DFT results

Compound & Space group & Case & Functional & Remark & Cell volume per atom [Å³/atom] & expt. \\
\hline
ordered Cs$_{0.5}$K$_{0.5}$ & Pm$\bar{3}$m, cubic & biaxially strained by -2% in the (001) plane & WC & - & 91.7 & - \\
C3 Si7 & R3m, rhombohedral & - & GFN1-xTB (tight binding) & doubtful: it relaxed to a cell whose proportions differ from the given one's by over 8% & 15.1 & - \\
WMoS2Se2 & P3m1 & -1% uniaxial strain along [11-20] & GFN1-xTB (tight binding) & - & 18.1 & - \\
pyrochlore Lu2Hf2O7 & Fd-3m & - & GGA-PBEsol & - & 12.5 & - \\
Fe6 Mn1 Ni1 & P4/mmm, tetragonal & - & GGA-PBE & - & 11.6 & - \\
As1 Cu1 F1 Zn1 & P3m1, trigonal & at 6 gigapascals & r²SCAN & - & 15.8 & - \\
In3Al4P3As4 & R3m & - & PET-OMAD-S+D3(BJ) (machine-learned potential) & - & 23.3 & - \\
Co3 Ni1 Si8 & Pm$\bar{3}$m, cubic & biaxially strained by -3% in the (110) plane & PET-OMAD-S (machine-learned potential) & - & 12.1 & - \\
Cd4 Mg3 Se1 Te6 & Cm, monoclinic & biaxially strained by +1% in the (001) plane & PBEsol+D3 & - & 31.9 & - \\
Nb1 Se4 W1 & P$\bar{6}$m2, hexagonal & biaxially strained by -3.6% in the (0001) plane & LDA & - & 19.2 & - \\
Hf1 N4 Nb2 Zr1 & Pmm2, orthorhombic & - & GGA-PBEsol & - & 11.0 & - \\
YP & Fm-3m & - & GGA-PBEsol & - & 22.0 & volume 22.57 Å³/atom (diffraction) \\
Be3 O4 Zn1 & Amm2, orthorhombic & - & GGA-PBE & - & 8.6 & - \\
As2 Mn1 Ni1 & P$\bar{3}$m1, trigonal & - & SevenNet-l3i5 (machine-learned potential) & not the ground state & 15.3 & - \\
In2O & Pn-3m & - & GGA-PBEsol & - & 21.1 & - \\
Mo1 Re3 S4 Te4 & R3m, rhombohedral & - & GGA-PBEsol & - & 21.1 & - \\